Computed values

Formula, Space group, System, Method, Volume [Å³ per atom], experiment
Mg2Zn2SiN4, "Pbca, #61", nonmagnetic calculation, DFT (r2SCAN), 11.2, -
Cu2GeSiO6, "Pmmn, #59", -, r²SCAN+U, 11.9, -
B5C2N5, "P3m1, #156", -, DFT (r2SCAN), 5.9, -
Pt4AsS3, "P-42m, #111", -, DFT (r2SCAN), 19.3, -
BaSrZrO4, "P-421m, #113", -, DFT (r2SCAN), 16.2, -
Nb5N2, "P-1, #2", -, DFT (r2SCAN), 14.2, -
CoRuO3, "C2/m, #12", -, r²SCAN+U, 11.6, -
Ti5Ni8Al3, "Pm-3m, #221", -, DFT (r2SCAN), 12.8, -
Sc2MoMn6, "I41/amd, #141", -, DFT (r2SCAN), 15.8, -
bismuth oxyselenide, "I4/mmm, #139", -, DFT (r2SCAN), 18.6, volume 18.49 Å³/atom (diffraction)
FeBrCl2, "C2/c, #15", -, r²SCAN+U+rVV10, 26.6, -
Ag2Mg2SiO5, P21/m, -, DFT (r2SCAN), 13.1, -